Calculations on tetragonal CHN in I4mm (at 3 GPa) with r²SCAN+rVV10 (remark: doubtful) yield a hole mass (harmonic mean over directions) of 1.913 m_e. Calculations on wurtzite ZnTe in P6₃mc (+1% uniaxial strain along [11-20]) with HSE06 yield a calculated smallest direct gap of 2.136 eV, a hole mass (harmonic mean over directions) of 0.316 m_e, an energy relative to the unstrained cell of 0.213 meV/atom and a uniaxial stress, positive in tension of 0.636 GPa. When ZnTe (P63mc) is measured, the band gap is 2.3 eV (nanostructure, micro-photoluminescence of single nanowires at room temperature). When unstrained ZnTe (zincblende, F-43m) is measured, the hole mass is 0.6 m_e.